First-principles data

Q: What does r2SCAN meta-GGA give for HfZr4S10 (space group R-3m)?
A: The crystallographic density Dx is 4.877 g/cm³, the nearest-neighbor distance averaged over all atoms is 2.562 Å, the length of lattice vector a is 4.706 Å, the lattice constant c is 46.02 Å and the average distance from the S site to its 4 nearest neighbors is 2.713 Å.

Task: estimate the DFT (PBE) result for Ni3Pd (space group Fm-3m).
Answer: crystallographic density Dx 9.576 g/cm³, nearest-neighbor distance averaged over all atoms 2.515 Å, length of lattice vector a 5.808 Å and average distance from the Pd site to its 8 nearest neighbors 2.515 Å

Task: estimate the DFT (PBEsol) result for Fe1 K1 La1 O6 Ta1 (space group F-43m, #216) (remark: doubtful: the cells may be in different spin or electronic states, so their differences needn't come from the stated change).
Answer: crystallographic density Dx 6.848 g/cm³, nearest-neighbor distance averaged over all atoms 2.137 Å and length of lattice vector a 7.913 Å

Task: estimate the r2SCAN meta-GGA result for cubic perovskite lead metastannate (space group Pm-3m, #221).
Answer: crystallographic density Dx 9.171 g/cm³, nearest-neighbor distance averaged over all atoms 2.207 Å, length of lattice vector a 4.076 Å and average distance from the Pb site to its 12 nearest neighbors 2.882 Å
In experiments on PbSnO3 (phase not stated), the density is 8.1 g/cm³.

Task: estimate the DFT (PBEsol) result for Ag1 Cu1 S4 Sc2 (space group I-4, #82).
Answer: crystallographic density Dx 3.739 g/cm³, nearest-neighbor distance averaged over all atoms 2.352 Å, length of lattice vector a 5.475 Å, lattice constant c 11.54 Å and average distance from the Sc site to its 4 nearest neighbors 2.438 Å

Q: What does DFT (PBEsol) give for Ag3 In1 O2 (space group R-3m, #166)?
A: The crystallographic density Dx is 7.130 g/cm³, the nearest-neighbor distance averaged over all atoms is 2.111 Å, the length of lattice vector a is 6.131 Å, the lattice constant c is 10.10 Å and the average distance from the Ag site to its 2 nearest neighbors is 2.078 Å.

Task: estimate the DFT-LDA result for C2 Nb1 Ta1 (space group R-3m, #166).
Answer: crystallographic density Dx 11.50 g/cm³, nearest-neighbor distance averaged over all atoms 2.203 Å, length of lattice vector a 3.122 Å, lattice constant c 15.29 Å and average distance from the Nb site to its 6 nearest neighbors 2.216 Å

Q: What does DFT (PBEsol) give for C2 In2 Mn3 Re3 (space group Pmmm, #47) (remark: not the ground state)?
A: The crystallographic density Dx is 12.42 g/cm³, the nearest-neighbor distance averaged over all atoms is 2.158 Å, the length of lattice vector a is 3.952 Å, the cell parameter along the b axis is 4.060 Å and the lattice constant c is 8.139 Å.

Q: What does DFT (PBE) give for cubic rubidium fluosilicate (space group Fm-3m, #225) (-0.5% uniaxial strain parallel to [001])?
A: The crystallographic density Dx is 3.232 g/cm³, the nearest-neighbor distance averaged over all atoms is 2.022 Å, the minimum first-shell coordination distance d_min of Rb is 3.081 Å, the maximum first-shell bond length around rubidium is 3.089 Å and the mean transverse strain ε_trans is 0.156 %.
When unstrained Rb2SiF6 (Fm-3m) is measured, the density is 3.332 g/cm³.

Task: estimate the r2SCAN meta-GGA result for Pd1 Ti1 (space group R-3m, #166).
Answer: crystallographic density Dx 8.159 g/cm³, nearest-neighbor distance averaged over all atoms 2.743 Å, length of lattice vector a 2.883 Å, lattice constant c 13.08 Å and minimum nearest-neighbour distance for Pd 2.743 Å

Task: estimate the DFT (PBEsol) result for VSi2 (space group I4/mmm).
Answer: crystallographic density Dx 4.743 g/cm³, nearest-neighbor distance averaged over all atoms 2.542 Å, length of lattice vector a 3.110 Å, lattice constant c 7.753 Å and average distance from the V site to its 10 nearest neighbors 2.554 Å
In experiments on VSi2 (C40, P6222), the density is 4.71 g/cm³ (calculated from X-ray cell).

Task: estimate the DFT-LDA result for Mo3 Nb1 Ni1 Ta1 (space group Cmm2, #35).
Answer: crystallographic density Dx 11.50 g/cm³, nearest-neighbor distance averaged over all atoms 2.586 Å, length of lattice vector a 3.211 Å, cell parameter along the b axis 4.287 Å, lattice constant c 13.02 Å and average distance from the Ni site to its 14 nearest neighbors 2.757 Å

Q: What does DFT-LDA give for Be3 Ca1 O8 (space group R-3, #148)?
A: The crystallographic density Dx is 3.617 g/cm³, the nearest-neighbor distance averaged over all atoms is 1.616 Å, the length of lattice vector a is 6.367 Å, the lattice constant c is 7.654 Å and the average distance from the Be site to its 6 nearest neighbors is 1.835 Å.

Task: estimate the DFT (PBE) result for Pt2Ru2GeSi3 (space group Pm).
Answer: crystallographic density Dx 10.54 g/cm³, nearest-neighbor distance averaged over all atoms 2.440 Å, length of lattice vector a 5.712 Å, cell parameter along the b axis 3.208 Å, lattice constant c 6.442 Å and β (conventional cell) 90.21 deg

Q: What does DFT (PBE) give for Hg1 Te2 Zn1 (space group P3m1, #156)?
A: The crystallographic density Dx is 6.581 g/cm³, the nearest-neighbor distance averaged over all atoms is 2.729 Å, the length of lattice vector a is 4.513 Å, the lattice constant c is 7.457 Å and the average distance from the Te site to its 4 nearest neighbors is 2.777 Å.

Q: What does DFT (PBEsol) give for B3 Ga1 P4 (space group P-43m, #215)?
A: The crystallographic density Dx is 3.476 g/cm³, the nearest-neighbor distance averaged over all atoms is 2.042 Å, the length of lattice vector a is 4.762 Å and the average distance from the B site to its 4 nearest neighbors is 2.017 Å.

Q: What does DFT (PBE) give for B1 Ga3 N8 Sb4 (space group Pm, #6)?
A: The crystallographic density Dx is 5.161 g/cm³, the nearest-neighbor distance averaged over all atoms is 1.884 Å, the length of lattice vector a is 8.523 Å, the cell parameter along the b axis is 3.233 Å, the lattice constant c is 9.616 Å and the β (conventional cell) is 95.91 deg.

Task: estimate the DFT (PBEsol) result for Lu2 Ni1 Si3 (space group P-6m2, #187).
Answer: crystallographic density Dx 8.037 g/cm³, nearest-neighbor distance averaged over all atoms 2.494 Å, length of lattice vector a 3.948 Å, lattice constant c 7.546 Å and average distance from the Lu site to its 12 nearest neighbors 2.959 Å

Q: What does DFT (PBEsol) give for In3 O6 Sc1 (space group R-3, #148) (R-3 chemical order, 12% hetero-pairs)?
A: The crystallographic density Dx is 6.514 g/cm³, the nearest-neighbor distance averaged over all atoms is 2.096 Å, the length of lattice vector a is 5.452 Å and the lattice constant c is 28.84 Å.

Task: estimate the DFT (PBE) result for As1 In6 P5 (space group Pmm2, #25).
Answer: crystallographic density Dx 4.719 g/cm³, nearest-neighbor distance averaged over all atoms 2.587 Å, length of lattice vector a 4.242 Å, cell parameter along the b axis 12.73 Å, lattice constant c 5.987 Å and average distance from the In site to its 4 nearest neighbors 2.597 Å

Q: What does DFT (PBEsol) give for Ag2 Br4 Pd1 (space group P4/mmm, #123)?
A: The crystallographic density Dx is 6.133 g/cm³, the nearest-neighbor distance averaged over all atoms is 2.593 Å, the length of lattice vector a is 6.947 Å, the lattice constant c is 3.601 Å and the average distance from the Ag site to its 8 nearest neighbors is 3.046 Å.

Task: estimate the DFT (PBEsol) result for layered LiCrO2 (space group R-3m) (remark: not the ground state).
Answer: crystallographic density Dx 4.348 g/cm³, nearest-neighbor distance averaged over all atoms 2.023 Å, length of lattice vector a 2.913 Å, lattice constant c 14.18 Å and average distance from the Cr site to its 6 nearest neighbors 1.988 Å
As measured, it has a = 2.895, c = 14.389 Å (alpha-NaFeO2 type layered, hexagonal setting, powder X-ray diffraction).

Task: estimate the DFT (PBEsol) result for In2 Y1 (space group P4/nmm, #129).
Answer: crystallographic density Dx 6.955 g/cm³, nearest-neighbor distance averaged over all atoms 3.060 Å, length of lattice vector a 4.415 Å, lattice constant c 7.804 Å and first-shell ⟨d⟩ at the In site 3.223 Å

Task: estimate the DFT-LDA result for Al2 Ga1 N2 Sb1 (space group P3m1, #156).
Answer: crystallographic density Dx 5.041 g/cm³, nearest-neighbor distance averaged over all atoms 2.041 Å, length of lattice vector a 3.104 Å, lattice constant c 10.80 Å and average distance from the N site to its 4 nearest neighbors 1.908 Å